Computed values

Task: estimate the PET-OMat-S (machine-learned potential) result for marcasite-type ruthenium diantimonide ((100)-plane biaxial strain: +1.5%).
Answer: volume 22 Å³ per atom
In the lab, unstrained RuSb2 (Pnnm) shows a volume of 21.05 Å³/atom (diffraction).

Q: What does DFT (PBEsol) give for HfN₂Ti [P4/mmm] ((001) biaxial strain, ε∥ = +2%, ε⊥ = 0) (remark: without LO-TO splitting)?
A: The maximum zone-center phonon frequency (no LO-TO splitting) is 567 cm-1.

Q: What does MACE-MPA-0 (machine-learned potential) give for Al₈CuNbRh₂ [Cmmm] (remark: without LO-TO splitting)?
A: The maximum zone-center phonon frequency (no LO-TO splitting) is 395 cm-1.

Task: estimate the DFT (PBEsol) result for a sheet of Sn3PbS2Se2 (+4.5% biaxial strain in its plane).
Answer: mean nearest-neighbour (NN) spacing 2.634 Å, vertical distance between the top and bottom atoms 2.760 Å, minimum distance from Pb to its nearest neighbors 2.634 Å and longest Pb bond length in the first coordination shell 3.247 Å

Q: What does GW (G₀W₀@PBE) give for AgCl₂Na [P4/mmm]?
A: The computed Eg is 2.9 eV.

Task: estimate the RPBE result for C₂VZr [C2/m] (under uniaxial strain of -1.6% in the [100] direction).
Answer: electronic density of states near the Fermi level (within about 0.2 eV) 0.446 states/eV per atom

Task: estimate the DFT (LDA) result for Na2Cd3Te4 [P-43m] (on the lattice of Na2Mg3Te4).
Answer: mean nearest-neighbour (NN) spacing 2.850 Å and average Cd-site bond length (4 nearest neighbors) 2.854 Å

Q: What does DFT (LDA) give for iron(II) oxide (FeO) [Fm3̄m] ((001) biaxial strain, ε∥ = +2%, ε⊥ = 0)?
A: The average vF is 2.903 10⁵ m/s, the maximum spin magnetic moment on a single atom is 3.492 μB and the average in-plane stress (tensile positive) is 6.487 GPa.
As measured, FeO (Fm-3m) has an ordered moment of 4.03 μB (for Fe, for the composition Fe₀.₉₉O, at 8 K, by neutron diffraction, on a powder).